Experimentally, Ca2Sb2O7 (Imma) has an optical gap of 4.5 eV (from a Tauc plot, at an unstated temperature, by diffuse reflectance, on a powder). We ran HSE06 hybrid DFT on weberite-type calcium pyroantimonate and found that its calculated smallest valence-to-conduction band separation at the same k-point is 4.08 eV and its calculated Eg^SOC is 3.79 eV.